- CuScGaO4 (space group No. 160): BLYP magnetic moment 0.12 μ_B/atom
- Mo4AlSe8 (space group F-43m): PBE magnetic moment 0.07 μ_B/atom
- VSn2S6, nanosheet, in-plane strain: +2%, biaxial: PBE magnetic moment 0.11 μ_B/atom
- Fe2PtNi (space group No. 10), (001) in-plane biaxial strain of -0.75%: RPBE magnetic moment 1.63 μ_B/atom
- SrCoSO2 (space group No. 123): LDA magnetic moment 0.49 μ_B/atom
- iron palladium (FePd) (space group No. 221): PBEsol (remark: not the ground state) magnetic moment 1.72 μ_B/atom [expt.: Fe0.5Pd0.5 (alloy, Fm-3m): saturation moment per atom = 1.586 μB]
- Lu4Mn7Ge6 (space group No. 229): PBE magnetic moment 0.60 μ_B/atom
- Cr3Fe3Ni2C2 (space group No. 115), -1.6% [110] uniaxial strain: PBEsol (remark: doubtful) magnetic moment 0.58 μ_B/atom